{"formula": "Ruddlesden-Popper Sr3Fe2O6", "sg": "I4/mmm", "case": "+1.2% biaxial strain in the (110) plane", "xc": "rigid-ion Morse (force field)", "volume [Å³/atom]": 14.2}
{"formula": "Hf1 O4 Zr1", "sg": "No. 65", "case": "-1.6% uniaxial strain along [001]", "xc": "PET-OMat-S (machine-learned potential)", "volume [Å³/atom]": 12.8}
{"formula": "epsilon-HfH2", "xc": "DFT (PBE)", "volume [Å³/atom]": 8.7, "experimental value": "volume 8.77 Å³/atom (diffraction)"}
{"formula": "ScVB4", "sg": "Pmmm", "xc": "DFT (PBE)", "volume [Å³/atom]": 8.8}
{"formula": "Pd5 Si1 Sn1", "sg": "No. 160", "case": "at 4 GPa", "xc": "PET-MAD-S 1.6 (machine-learned potential)", "volume [Å³/atom]": 15.4}
{"formula": "Ag1 La1 O1 S1", "sg": "No. 156", "xc": "DFT (PBE)", "volume [Å³/atom]": 22.4, "experimental value": "Ag1 La1 O1 S1 (P4/nmm): volume 18.53 Å³/atom (diffraction)"}
{"formula": "Au2V3S6Te", "sg": "P-62m", "xc": "PET-MAD-S 1.6 (machine-learned potential)", "volume [Å³/atom]": 17.5}
{"formula": "InGa3Te4", "sg": "P3m1", "xc": "PBE+D3(BJ)", "volume [Å³/atom]": 31.1}
{"formula": "Ag2 Cu1 Sn1", "sg": "No. 156", "case": "at 5 GPa", "xc": "DFT-LDA", "volume [Å³/atom]": 16.4}
{"formula": "Ga3 O6 Sc1", "sg": "No. 8", "xc": "GFN1-xTB (tight binding)", "volume [Å³/atom]": 10.3}
{"formula": "Al5 Cr1", "sg": "No. 182", "case": "-1.5% biaxial strain in the (0001) plane", "xc": "MACE-MPA-0 (machine-learned potential)", "volume [Å³/atom]": 14.4}
{"formula": "L12 Pt3Zn", "xc": "DFT (PBEsol)", "volume [Å³/atom]": 14.6, "experimental value": "volume 14.75 Å³/atom (diffraction)"}
{"formula": "YGaN2", "sg": "P3m1", "xc": "DFT (PBE)", "volume [Å³/atom]": 15.2}
{"formula": "O2 V1", "sg": "No. 225", "xc": "DFT (PBE)", "volume [Å³/atom]": 8.9, "experimental value": "O2 V1 (P21/c): volume 9.84 Å³/atom (diffraction)"}
{"formula": "Al6 N1 P3 Sb2", "sg": "No. 156", "case": "at 1.5 GPa", "xc": "DFT (PBE)", "volume [Å³/atom]": 21.4}
{"formula": "Hg3 Se2 Sn1 Te2", "sg": "No. 47", "xc": "DFT (PBEsol)", "volume [Å³/atom]": 25.8}
{"formula": "Co1 Li2 O4 Ti1", "sg": "No. 10", "xc": "rigid-ion Morse (force field)", "volume [Å³/atom]": 9.3}
{"formula": "sulvanite-type Cu3TaSe4", "xc": "DFT (PBE)", "volume [Å³/atom]": 23.6}
{"formula": "Cd1 Mg6 Se8 Zn1", "sg": "No. 65", "case": "+0.5% biaxial strain in the (100) plane", "xc": "DFT-LDA", "volume [Å³/atom]": 19.8}
{"formula": "ThRu2", "sg": "Fd-3m", "case": "-1% biaxial strain in the (001) plane", "xc": "DFT (PBEsol)", "volume [Å³/atom]": 18.0, "experimental value": "unstrained ThRu2 (Fd-3m): volume 18.67 Å³/atom (diffraction)"}
{"formula": "Au2 In1", "sg": "No. 194", "xc": "r2SCAN meta-GGA", "volume [Å³/atom]": 19.1}
{"formula": "Pt1 Ru3", "sg": "No. 44", "xc": "PET-MAD-S 1.6 (machine-learned potential)", "volume [Å³/atom]": 13.9}
{"formula": "NaInBr4", "sg": "R-3m", "xc": "rev-vdW-DF2", "volume [Å³/atom]": 29.7, "experimental value": "NaInBr4 (P212121): volume 32.80 Å³/atom (diffraction)"}
{"formula": "O6 Pb2 Ti1 Zr1", "sg": "No. 87", "xc": "SevenNet-0+D3(BJ) (machine-learned potential)", "volume [Å³/atom]": 13.3}